Calculated properties

Compound  Space group  System  Theory  Remark  Theoretical band gap [eV]  experiment
Al$_{7}$P$_{6}$Sb  Cm  uniaxial ε_[010] = +1.5%, ε$_{⊥}$ = 0  DFT-LDA  -  0.6  -
RbScS2  P63/mmc  on the lattice of CsScS2  optB88-vdW  -  1.7  -
VTi$_{2}$Si$_{3}$C$_{6}$  P3m1  at 6 gigapascals  DFT (PBEsol)  -  0.0  -
intermetallic Ta$_{3}$Pd  Pm$\bar{3}$n  -  HSE06 hybrid DFT  -  0.0  -
RbLiSe  P4/nmm  -  GW (G0W0 from LDA)  -  3.7  -
Sc4C3  I-43d  -2.4% biaxial strain in the (110) plane  HSE06 hybrid DFT  -  0.9  -
CoNi3Se4  P-43m  -1% biaxial strain in the (110) plane  HSE06 hybrid DFT  doubtful  0.0  -
ordered In$_{0.625}$Al$_{0.125}$Ga$_{0.25}$P$_{0.125}$As$_{0.875}$  Pm  (100) plane strained biaxially by -4.5%  evGW@r2SCAN  -  0.8  -
titanium niobium carbide (TiNb$_{4}$C$_{4}$)  I4/m  -2% uniaxial strain parallel to [110]  DFT (PBEsol)  -  0.0  -
intermetallic Pd$_{8}$Pb$_{2}$Bi  C2/m  -  r2SCAN+SOC  -  0.0  -
intermetallic MnPd$_{2}$Co  I4/mmm  -  HSE12  -  0.0  -
strontium titanium vanadium oxide (SrTiV$_{2}$O$_{8}$)  P$\bar{3}$m1  -  MVS  -  2.7  -
ordered SnSe$_{0.5}$Te$_{0.5}$  Cm  -1% uniaxial strain parallel to [100]  DFT-LDA  -  0.4  -
lead bismuth sulfide (PbBi$_{2}$S$_{4}$)  R$\bar{3}$m  (0001) plane strained biaxially by -1%  GW (G0W0 from r2SCAN)  -  1.3  -
VMoS4  C2/m  -  PBEsol+DMFT  -  0.0  -
C$_{5}$H$_{6}$IN$_{3}$O$_{2}$  P2$_{1}$2$_{1}$2$_{1}$  at 2 gigapascals  DFT-LDA  -  1.3  C5H6IN3O2 (P212121) at ambient pressure: optical gap = 2.53 eV (UV-Vis transmission cutoff)